| Crystal | Symmetry | Case | Method | Calculated smallest direct gap [eV] | expt. |
|---|---|---|---|---|---|
| SrNbNO2 | Ima2 | at 5 GPa | HSE06 | 2.530 | SrNbNO2 (alloy, I4/mcm) at ambient pressure: band gap 1.9 eV (optical absorption edge) |